r²SCAN+D4 predicts that 1T-ZrS₂ (P-3m1) has a formation energy per atom of -1.80 eV per atom. Experiment gives ZrS2 (P-3m1) a formation enthalpy of -577.4 kJ/mol (hexagonal, 298 K).
PET-OMATPES (a learned potential that was trained on r²SCAN), at its own relaxed structure and not DFT's predicts that cubic Laves phase Pt₂Gd has a formation energy per atom of -1.16 eV per atom. In the lab, it shows a formation enthalpy of -299.9 kJ/mol (powder, direct synthesis calorimetry).
r²SCAN gives C15 Ir₂Sc a formation energy per atom of -0.81 eV per atom. Experimentally, it has a formation enthalpy of -199 kJ/mol (by direct synthesis calorimetry).
revPBE predicts that Cr₂FeO₄ (Fd-3m) has a compression modulus of 167 GPa. When Cr2FeO4 (Fd-3m) is measured, the bulk modulus is 203.3 GPa (chromite, spinel, single crystal, 298 K, adiabatic).
PBE0 predicts that tetragonal CsO₂ has a formation energy per atom of -0.85 eV per atom. In the lab, CsO2 (I4/mmm) shows a formation enthalpy of -286.2 kJ/mol (single crystal, 298 K).
r²SCAN predicts that Cs3Bi2I6Cl3 (P-3m1) has a formation energy per atom of -1.30 eV per atom.
PBE+D3 gives PbVO₅SeF (Pbca) a cell parameter a of 8.176 Å, a cell length b of 13.043 Å and a c-axis length of 9.883 Å. Experiment gives it a = 8.147, b = 13.026, c = 9.812 Å (293 K, diffraction, on the paper's own axes).
G0W0 and the Bethe-Salpeter equation, for the lowest exciton, which may be dark or indirect gives CdSr₂Ge₂OS₆ (P-42₁m) (on the r2SCAN structure) a computed optical (excitonic) gap of 4.03 eV. Measurements on it find a band gap of 3.62 eV (optical).
B3LYP predicts that Cd₂SrSb₂ (P-3m1) has a computed E_gap of 0.70 eV.
B3LYP gives pyrite-type OsSe₂ a cell parameter a of 6.052 Å. In experiments on OsSe2 (Pa-3), a = 5.94 Å (C2 (pyrite type), diffraction).
rev-vdW-DF2 predicts that wakefieldite-(Nd) (VNdO₄) has a cell parameter a of 7.367 Å and a c-axis length of 6.445 Å. When VNdO4 (I41/amd) is measured, a = 7.31, c = 6.42 Å (ZrSiO4 type).
PBE+U predicts that Co₂Sr₂O₅ (Ima2) has a cell parameter a of 16.115 Å, a cell length b of 5.567 Å and a c-axis length of 5.441 Å. Measurements on it find a = 5.47, b = 5.574, c = 15.745 Å (brownmillerite, on the paper's own axes).
RPBE predicts that LaCuOSe (P4/nmm) has a cell parameter a of 4.115 Å and a c-axis length of 8.999 Å. Measurements on it find a = 4.067, c = 8.797 Å (powder, X-ray diffraction).
BEEF-vdW predicts that lawrencite (FeCl₂) has a magnetization M of 1.33 Bohr magnetons per atom. Experimentally, FeCl2 (R-3m) has a saturation moment per atom of 1.467 μB (single crystal, in a saturating field, 4.2 K, saturation magnetisation above the metamagnetic transition).
BLYP gives InTi₂C (P6₃/mmc) an orientation-averaged shear modulus G of 83.6 GPa, an orientation-averaged Young's modulus of 201 GPa, an orientation-averaged Poisson's ratio of 0.202, an elastic stiffness constant C11 of 252 GPa, an elastic stiffness constant C12 of 60.3 GPa and an elastic stiffness constant C13 of 45.7 GPa.
HSE06 predicts that PbLi₂GeS₄ (I-42m) has a computed E_gap of 3.06 eV. As measured, it has a band gap of 2.41 eV.
BLYP predicts that Magnéli phase V₅O₉ (P-1) has a formation energy per atom of -2.48 eV per atom. Experiment gives V5O9 (P-1) a formation enthalpy of -3393 kJ/mol (powder, 298.15 K, combustion calorimetry).
HSEsol predicts that corundum-type V2O3 (R-3c) has a computed lowest direct bandgap of 1.94 eV. Experimentally, V2O3 (C2/c) has a band gap of 0.6 eV (at an unstated temperature).
revTPSS gives sapphire (Al₂O₃) a compression modulus of 242 GPa. Measurements on it find a bulk modulus of 251 GPa (trigonal, polycrystal, 293 K).
revPBE predicts that Heusler FeCo₂Si has a cell parameter a of 5.660 Å. Experiment gives it a = 5.64 Å (bulk).
r²SCAN gives MgBaF₄ (Cmc2₁) (on the r2SCAN+D4 structure) (remark: of the electrons alone, at long wavelengths) a refractive index n of 1.49 and a birefringence magnitude of 0.0274. When it is measured, the refractive index is 1.439 (at 1060 nm, least principal value).
GGA-PBE predicts that CoP (Pnma) has a formation energy per atom of -0.60 eV per atom. In experiments on CoP (Pnma), the formation enthalpy is -35 kcal/mol (298 K).
revTPSS gives orthorhombic W₃Al₂O₁₂ an elastic stiffness constant C33 of 132 GPa, an elastic stiffness constant C44 of 50.3 GPa and an elastic stiffness constant C66 of 35.1 GPa.
HSE06+D3 gives Bi₄Pb₇Se₁₃ (C2/m) a computed E_gap of 0.83 eV. When it is measured, the band gap is 0.29 eV (monoclinic).